Calculated properties

DFT-PBE predicts that monoclinic HfZrRuN<sub>3</sub> (P2<sub>1</sub>/m) has a DOS near E<sub>F</sub> (about ±0.4 eV) of 0.329 states/eV per atom.
DFT (LDA) gives rhombohedral GaAlO<sub>3</sub> (R3m) (remark: doubtful: it includes the strain energy of another functional's geometry) a heat of formation of -2.6 eV per atom.
r2SCAN+rVV10 gives cubic Pb<sub>2</sub>NbZrO<sub>6</sub> (Fm-3m) a cell volume per atom of 14 Å³/atom.
SevenNet-l3i5 (machine-learned potential) gives GeSi4 (C2/m) a cell volume per atom of 21 Å³/atom.
SevenNet-l3i5+D3(BJ) (machine-learned potential) gives WSSe (R3m) (+1.5% biaxial strain in the (0001) plane) (remark: without LO-TO splitting) an ω<sub>max</sub>(Γ) of 397 1/cm. In the lab, WSSe (Janus 2H-type monolayer, P3m1) shows a highest zone-centre phonon of 423 cm⁻¹ (monolayer, 10 K, Raman).
DFT (LDA) predicts that rhombohedral Ba<sub>4</sub>TlCdSn<sub>2</sub> (R-3m) (in the unit cell of Ba<sub>4</sub>HgCdSn<sub>2</sub>) has a DOS near E<sub>F</sub> (about ±0.2 eV) of 0.729 states/eV per atom.
LAK predicts that orthorhombic Ag<sub>4</sub>In<sub>2</sub>SnSb (Pmm2) (remark: doubtful: it relaxed to a cell whose proportions differ from the given one's by over 8%) has a cell volume per atom of 24 Å³/atom.
DFT-PBEsol predicts that orthorhombic TiMnGa<sub>2</sub> (Cmmm) (+1.5% equibiaxial strain in (001)) has a magnetic moment per atom of 0.6 μ_B/atom.